MEAM (force field) predicts that Fe3Mn in #166 has a V/N of 12 Å³/atom.
LDA predicts that ordered GaAs0.75P0.25 in #215 has a V/N of 22 Å³/atom.
GGA-PBEsol gives VNbTi2Ge8 in #21 a V/N of 15 Å³/atom.
MACE-MPA-0 (machine-learned potential) gives Ti4PbBa3O12 in #107 a V/N of 14 Å³/atom.
GGA-PBEsol gives TaNbV2O10 in Pm (remark: doubtful: it relaxed to a cell whose proportions differ from the given one's by over 8%) a V/N of 15 Å³/atom.
TPSS predicts that Co in #225 has a V/N of 11 Å³/atom. When Co (Fm-3m) is measured, the volume is 11.13 Å³/atom (291 K, diffraction).
rev-vdW-DF2 gives CdTeMoO6 in #113 a V/N of 14 Å³/atom. Measurements on CdTeMoO6 (P-421m) find a volume of 14.05 Å³/atom (diffraction).
PET-OMat-S (machine-learned potential) gives Al2RhRu in #123 a V/N of 14 Å³/atom.
GGA-PBE gives rock-salt PbTe in Fm-3m a V/N of 35 Å³/atom. In the lab, PbTe (Fm-3m) shows a volume of 33.60 Å³/atom (diffraction).
SevenNet-0 (machine-learned potential) predicts that ordered Al0.75In0.25 in #221 has a V/N of 19 Å³/atom.
rigid-ion Morse (force field) predicts that MnSnO3 in R32 (remark: not the ground state) has a V/N of 12 Å³/atom. In experiments on MnSnO3 (R-3), the volume is 12.02 Å³/atom (diffraction).
PBE+D3(BJ) gives BiSbTe3 in P2/m a V/N of 33 Å³/atom.
r²SCAN gives RuWN in #129 a V/N of 12 Å³/atom.
GGA-PBEsol gives Sn4Sr2PbBaO12 in #123 a V/N of 14 Å³/atom.
PET-MAD-S 1.6 (machine-learned potential) gives AlAg in #10 a V/N of 16 Å³/atom. Measurements on AlAg (R-3m) find a volume of 17.18 Å³/atom (diffraction).
r²SCAN+D3(BJ) predicts that Bi3As5 in #160 has a V/N of 27 Å³/atom.
GGA-PBE predicts that Mg2AsBr in R-3m has a V/N of 23 Å³/atom.
PET-MAD-S 1.6+D3(BJ) (machine-learned potential) gives zinc blende AlAs in #216 a V/N of 23 Å³/atom. When it is measured, the volume is 22.67 Å³/atom (diffraction).
MACE-MPA-0 (machine-learned potential) gives Mn3Pt2CoFe2 in #12 a V/N of 13 Å³/atom.
r²SCAN predicts that TiTaSi4 in F222 has a V/N of 14 Å³/atom.
r²SCAN gives ZnCdSeTe in #160 a V/N of 29 Å³/atom.
GGA-PBEsol gives Ni2Si in #62 a V/N of 11 Å³/atom. As measured, Ni2Si (Pnma) has a volume of 10.92 Å³/atom (diffraction).
PBEsol+D3(BJ) gives Mg2Na4SeS3 in #42 a V/N of 24 Å³/atom.
PET-OMat-S (machine-learned potential) predicts that Cu2Ru2ZrY in #156 has a V/N of 17 Å³/atom.